Simulation summary

Crystal & Symmetry & Case & Functional & Remark & Result & measured \\
\hline
HfTiO4 & Pc, monoclinic & - & DFT (PBE) & - & harmonic mean of the directional hole effective masses 1.655 m_0 & - \\
W2MoSi6 & C222, orthorhombic & - & hybrid DFT (HSE06) & - & calculated direct band gap 1.033 eV & - \\
Hg3Zn3Ga2 & Amm2, orthorhombic & - & DFT (PBE) & - & calculated band gap 0.00 eV & - \\
BaAl2ZrO6 & I-42m, tetragonal & - & DFT (r2SCAN) & - & me* 1.84 m_0 & - \\
hcp Pd & - & - & DFT (LDA) & - & DOS within ~0.2 eV of EF 2.233 states/eV per atom & - \\
Ni2PAsSe6 & Cm, monoclinic & - & DFT (LDA) & - & mean atomic volume 19.8 Å^3/atom & - \\
YbZnS2 & R-3m, rhombohedral & - & DFT (PBE) & - & formation energy from the elements -1.33 eV atom⁻¹ & - \\
TiSiO4 & Cmmm, orthorhombic & - & DFT (PBE) & - & calculated direct band gap 1.062 eV & - \\
Cs2HfS3 & P21/m, monoclinic & -1.5% uniaxial strain parallel to [001] & DFT (PBEsol) & - & me* 0.70 m_0 & - \\
Ti5C2N3 & R-3m, rhombohedral & - & DFT (r2SCAN) & - & DOS within ~0.2 eV of EF 0.313 states/eV per atom & - \\
inverse Heusler Mn2CoSi & F-43m & - & DFT (PBEsol) & - & magnetic moment 0.75 μB/atom & - \\
FePtPd6 & P4/mmm & - & DFT (PBEsol) & - & DOS within ~0.2 eV of EF 1.153 states/eV per atom; spin polarisation of the electronic states near the Fermi level -22.51 %; largest atomic spin magnetic moment 3.246 μ_B & - \\
rhombohedral BaTiO3 & - & - & DFT (PBEsol) & - & energy difference ΔE with respect to the Amm2 phase -0.28 meV per atom & - \\
W2Mo2S3Se5 & P3m1 & - & rSCAN & - & calculated direct band gap 1.179 eV & - \\
GeSi2N4 & Pm & - & PET-OMAD-S (machine-learned potential) & - & mean atomic volume 11.1 Å^3/atom & - \\
MnZnSb2O7 & C2, monoclinic & - & DFT (r2SCAN) & - & largest atomic spin magnetic moment 4.538 μ_B & - \\
Na2TiMoO6 & P4/mmm, tetragonal & - & AM05 & doubtful & DOS within ~0.2 eV of EF 0.080 states/eV per atom & - \\
GeSnN2 & R-3m, rhombohedral & - & DFT (PBE) & without LO-TO splitting & highest phonon wavenumber at q = 0 (without LO–TO splitting) 440 1/cm & - \\
WMo3O12 & - & sheet, biaxial in-plane strain ε = -1% & DFT (LDA) & doubtful & CBM depth below vacuum 7.49 eV & - \\
CdHg4S5 & R3m, rhombohedral & (0001) biaxial strain, ε∥ = -2.4%, ε⊥ = 0 & Stillinger-Weber (force field) & - & E_strained − E_unstrained 14.55 meV per atom; avg. in-plane stress (+ = tension) -4.042 GPa & - \\
Ti4AlN3 & P63/mmc, hexagonal & -3% uniaxial strain parallel to [0001] & GFN1-xTB (tight binding) & - & E_strained − E_unstrained 6.721 meV per atom; σ_uniaxial (tensile > 0) -6.918 GPa & - \\
ZrHfO4 & P-4m2, tetragonal & (001) in-plane biaxial strain of +2% & PET-OMat-S (machine-learned potential) & - & E_strained − E_unstrained 15.13 meV per atom; avg. in-plane stress (+ = tension) 10.25 GPa & - \\
EuAl2Ge & Pnma, orthorhombic & - & PBE+U & - & a-axis lattice constant 7.335 Å; unit-cell parameter b 4.326 Å; c 11.32 Å & a = 7.294, b = 4.306, c = 11.237 Å (powder X-ray diffraction, on the paper's own axes) \\
PbHgSe2 & - & sheet, biaxial in-plane strain ε = -0.75% & DFT (PBEsol) & - & lowest zone-centre optic mode frequency (negative when imaginary) 11.18 1/cm & - \\